compound & symmetry & system & functional & remark & result & measured \\
\hline
Hf2Si & R-3m & same cell size and shape as Ti2Si & rev-vdW-DF2 & - & lowest zone-centre optic mode frequency (negative when imaginary) 166.8 cm⁻¹ & - \\
ordered In0.5Ga0.5P & P3m1 & strained +5.4% in shear between [1-100] and [11-20] & PBE0@PBE & - & calculated E_g^dir 1.931 eV & unstrained In0.5Ga0.5P (alloy, F-43m): band gap = 1.9 eV (298 K, direct, disordered, lattice-matched to GaAs, spectroscopic ellipsometry) \\
Ba3Mn2O8 & R-3m & - & SCAN & - & maximum local spin moment 1.605 μB & - \\
ordered Cd0.5Zn0.5WO4 & P2 & biaxially strained by +3% in the (100) plane, cell otherwise fixed & PBEsol & - & average electron effective mass 1.75 mₑ & - \\
CoFe & Fd-3m & - & EAM (force field) & - & volume per atom 11 Å3/atom & CoFe (Pm-3m): volume = 11.66 Å³/atom (diffraction) \\
TiTaSiGe & Cm & +5.4% shear strain between [001] and [010] & PBE & - & density of electronic states g(E) within roughly 0.2 eV on either side of the Fermi level 0.498 states/eV per atom; average Fermi velocity 4.330 10⁵ m/s; total energy per atom referenced to zero strain 7.967 meV per atom; shear stress 2.904 GPa & - \\
PbCdSeTe & R3m & - & PBE+D3(BJ) & doubtful & mean bond length between the Cd site and its 4 nearest neighbours 2.813 angstrom & - \\
zinc blende GeC & F-43m & +3.6% [111] uniaxial strain, lateral dimensions fixed & GW (G0W0 from PBE) & - & calculated E_g^dir 3.301 eV & - \\
K2TeCl3I3 & R3m & - & PBE0@PBE & - & calculated E_g^dir 3.456 eV & - \\
ordered Hf0.5Zr0.5Se2 & - & 2D form, same cell size and shape as HfZrS4 & r2SCAN & - & ionization energy 5.6 eV & - \\
ZrTaNb2N4 & Pmm2 & - & r2SCAN & - & longest Ta bond length in the first coordination shell 2.228 angstrom & - \\
zinc-blende ZnS & F-43m & -1% uniaxial strain along [111] & Stillinger-Weber (force field) & - & total energy per atom referenced to zero strain 0.418 meV per atom; uniaxial stress (tension positive) -0.554 GPa & - \\